Simulation summary

With optB86b-vdW, we obtain for FeCo3Pd2 (P2/m) (on the lattice of FeCo3Ni2) a net magnetic moment μ of 1.29 μ_B/atom.
Calculations on MgY3N (Pm-3m, cubic) with PBEsol yield a DOS near EF (about ±0.2 eV) of 1.068 states/eV per atom, a Voigt–Reuss–Hill shear modulus of 50.88 GPa, a Hill Young's modulus EH of 125.2 GPa, a c11 of 137.4 GPa, a c12 of 47.12 GPa and a c44 of 55.12 GPa.
With HSE06, we obtain for MgScAlO4 (R3m, rhombohedral) a theoretical minimum direct energy gap of 6.122 eV.
Calculations on BaPbWO6 (P312, trigonal) with r²SCAN yield a lowest zone-center optical phonon frequency (negative if imaginary) of 29.11 1/cm, an average high-frequency dielectric constant of 4.522 and a n∞ (orientational average) of 2.126.
Calculations on NbRh (P4/mmm, tetragonal) ((100) in-plane biaxial strain of -0.8%) with r²SCAN yield a DOS near EF (about ±0.2 eV) of 0.782 states/eV per atom, an average electron speed at the Fermi level of 6.289 10⁵ m/s, a total energy per atom referenced to zero strain of 2.610 meV per atom and a direction-averaged in-plane stress σip (positive for tension) of -3.325 GPa.
Calculations on Zn2VO4 (Fd-3m, cubic) with HSE06 yield a largest local magnetic moment (spin contribution) of 1.108 μB.
Calculations on MgMn5SSe5 (Cm, monoclinic) (lattice fixed to that of Ca5MgSSe5) with GW (G₀W₀@r2SCAN) yield a theoretical bandgap of 1.40 eV.
With r²SCAN, we obtain for IrGe2 (Fm-3m, cubic) a DOS near EF (about ±0.2 eV) of 0.400 states/eV per atom and an average electron speed at the Fermi level of 7.455 10⁵ m/s.
Calculations on In2Ga3PAs4 (R3m) with HSEsol yield an electron effective mass m* of 0.06 m_e.
With PET-MAD-S 1.6 (machine-learned potential), we obtain for InGa2NPAs (P1, triclinic) a polycrystalline P-wave velocity of 5.306 km s⁻¹, a S-wave velocity of the polycrystalline material of 3.006 km s⁻¹ and a Debye temperature from elastic constants of 372.1 K.
With HISS, we obtain for CrB-type ZrSi an atomic volume of 17.3 Å³/atom. When it is measured, the volume is 17.49 Å³/atom (diffraction).
Calculations on Ga5P2As2Sb (R3m) (+1% biaxial strain in the (10-10) plane, other dimensions held) with PET-OMAD-S (machine-learned potential) yield a total energy per atom referenced to zero strain of 2.177 meV per atom and a direction-averaged in-plane stress σip (positive for tension) of 1.511 GPa.